Calculated properties

## KIO4 (I41/a, no. 88)
B3LYP results
volume: 18 Å³ per atom
measured: volume 17.49 Å³/atom (diffraction)

## LuCoC2 (Amm2, no. 38)
rev-vdW-DF2 results
longitudinal speed of sound: 5.82 km/s
transverse speed of sound: 3.31 km/s
Debye temperature: 483 K
measured: Debye temperature 444 K (orthorhombic CeNiC2-type, calorimetric, low temperature specific heat)

## Ca12Al14O33 (I-4)
MS2 results
energy of formation: -3.1 eV per atom
measured: Ca12Al14O33 (I-43d): formation enthalpy -4617 kcal/mol (298 K)

## CoP3 (Im-3, no. 204)
AM05 results
elastic constant C33: 344 GPa
elastic constant C44: 117 GPa
elastic constant C66: 117 GPa

## CsCl-type ZrIr
optB86b-vdW results
lattice constant a: 3.286 Å
measured: a = 3.318 Å (B2)

## BaDy2CuO5 (Pnma)
PBEsol results
electronic permittivity: 7.18

## AlBr3 (P21/c, no. 14)
vdW-DF-cx results
calculated least direct gap: 3.92 eV

## tetrahedrite Cu12Sb4S13
r2SCAN-L results
energy of formation: -0.3 eV per atom
measured: formation enthalpy -929 kJ/mol, or -0.332 eV per atom (at 298 K, by electromotive force measurements)

## Ca4LaO(BO3)3 (Cm, no. 8)
vdW-DF3-opt2 results
volume: 13 Å³ per atom
measured: volume 13.01 Å³/atom (diffraction)

## Cr3C2 (Pnma, no. 62)
BEEF-vdW results
spin moment of Cr: 0.00 μB
spin moment of C: 0.00 μB

## Fe2MnGa (Fm-3m, no. 225)
vdW-DF2 results
remark: in its own antiferromagnetic order
net moment: 0.0 μB per atom

## CsBi3Se5 (Pnma, no. 62)
vdW-DF2 results
lattice constant a: 23.287 Å
lattice constant b: 4.344 Å
lattice constant c: 12.969 Å
measured: a = 22.74, b = 4.171, c = 12.472 Å (293 K, diffraction, on the paper's own axes)

## sursassite (Mn2Al3Si3O11(OH)3)
vdW-DF-cx results
volume: 9 Å³ per atom
measured: volume 9.33 Å³/atom (diffraction)

## Y3Fe5O12 (Ia-3d, no. 230)
PBE+U results
net moment: 0.2 μB per atom
measured: saturation moment per atom 0.25 μB (garnet)

## NbPt3 (P21/m)
rev-vdW-DF2 results
lattice constant a: 4.906 Å
lattice constant b: 5.577 Å
lattice constant c: 9.350 Å
cell angle β: 100.69 degrees
measured: b = 5.537 Å (on the paper's own axes)

## Be2SiO4 (R-3)
MS2 results
elastic constant C33: 400 GPa
elastic constant C44: 89.2 GPa
elastic constant C66: 95.8 GPa
measured: C33 391 GPa (phenacite, single crystal, 298 K), C44 91.4 GPa (phenacite, single crystal, 298 K)